Simulation summary

As measured, SiO2 (P3221) has a formation enthalpy of -911 kJ/mol (α quartz, 298.15 K). When alpha-quartz SiO2 (P3221) is calculated with GGA-PBE, the formation energy is -2.8 eV/atom.

We ran r²SCAN on Cs2Mg4GeSb2 (I4/mmm) and found that its magnetization M is 0.0 μB per atom.

We ran r2SCAN+U on CsNiCrBr6 (F-43m, #216) and found that its largest atomic magnetic moment is 3.11 Bohr magnetons, its saturation magnetization is 0.21 T and its energy advantage of parallel spin alignment over the best alternative arrangement is 34 meV per magnetic atom.

When GdAu2Si2 (I4/mmm, #139) is calculated with GGA-PBE, the formation energy is -0.6 eV/atom.

When RbNaSnS2 (Pnma, #62) is calculated with HSE06, the theoretical minimum direct energy gap is 1.21 eV.

We ran r2SCAN+rVV10 on CaPbF6 (R-3, #148) and found that its theoretical density is 6.14 g/cm^3 and its E_coh per atom is 4.20 eV/atom.

We ran r²SCAN on NaTaO3 (R-3) (no spin) and found that its incompressibility is 90 GPa.

When Na2ZnS2 (Ibam, #72) is calculated with HSE06, the theoretical E_g is 3.5 eV.

When BOF (Pna21) is calculated with r2SCAN+D4, the theoretical density is 2.18 g/cm^3.

When ScFe2 (Fd-3m, #227) is calculated with GGA-PBE, the theoretical E_g is 0.0 eV.

When TlSbS2 (P-1, #2) (nonmagnetic calculation) is calculated with r2SCAN+rVV10, the shear modulus μ is 10 GPa and the modulus of elasticity is 27 GPa.

We ran r²SCAN on CuPt3O6 (Cmmm, #65) and found that its theoretical density is 11.06 g/cm^3, its signed distance to the hull of all other phases (positive above) is -9 meV/atom and its E_coh per atom is 4.45 eV/atom.

Measurements on Rb2TiF6 (P-3m1) find a density of 3.6 g/cm³. When Rb2TiF6 (P-3m1) is calculated with r2SCAN+U, the theoretical density is 3.83 g/cm^3 and the signed distance to the hull of all other phases (positive above) is -67 meV/atom.

We ran a Pourbaix diagram (r2SCAN+rVV10, with tabulated energies of ions and oxides) on GdBi2O4Cl (P4/mmm, #123) (pH: 7) and found that its Pourbaix decomposition energy at pH 7 and 1.23 V is 0.00 eV/atom, its dissolved plus gaseous atom fraction on an O- and H-free basis (pH = 7, E = 1.23 V) is 0.0 % and its PBR based on oxygen-containing solid products (pH 7, 1.23 V) is 0.0.

When Mn10Ir16P3 (I4/mmm, #139) is calculated with r²SCAN, the largest atomic magnetic moment is 3.49 Bohr magnetons, the saturation magnetization is 0.00 T, the magnitude of the spin polarisation of the Fermi-level density of states is 0.0 % and the energy advantage of parallel spin alignment over the best alternative arrangement is -321 meV per magnetic atom.

When Ba3SrCuO5 (Cmcm, #63) is calculated with r²SCAN, the formation energy is -2.4 eV/atom.

When RbKIF2 (I4/mmm) is calculated with r2SCAN+rVV10, the theoretical density is 3.87 g/cm^3 and the E_coh per atom is 3.32 eV/atom.

We ran HSE06 on LiYTe2 (R-3m, #166) and found that its volume per atom is 29 Å3/atom.

We ran GGA-PBE on PbFCl-type CaBrF (P4/nmm, #129) and found that its formation energy is -3.0 eV/atom.

We ran r²SCAN on MnFeCu (P4/nmm) and found that its theoretical density is 7.59 g/cm^3, its E_coh per atom is 3.89 eV/atom and its D(E_F) is 0.52 per eV per atom.

When MnU2O6 (Immm, #71) is calculated with r2SCAN+U, the theoretical density is 9.31 g/cm^3.

We ran HSE06 on orthorhombic CeFeO3 and found that its largest atomic magnetic moment is 3.98 Bohr magnetons and its saturation magnetization is 0.00 T.

We ran GGA-PBE on Ni2Al2Si (P-3m1, #164) and found that its incompressibility is 148 GPa.

When β-tridymite-type BeF2 is calculated with r²SCAN, the shear modulus μ is 30.9 GPa and the modulus of elasticity is 81 GPa.